Q: What does HSEsol give for CdSiAs2 in Pmc2_1?
A: The calculated direct band gap is 0.45 eV and the mass density is 5.15 g/cm³.
As measured, CdSiAs2 (I-42d) has a band gap of 1.6 eV. As measured, CdSiAs2 (chalcopyrite, I-42d) has a density of 5.12 g/cm³ (from lattice constants).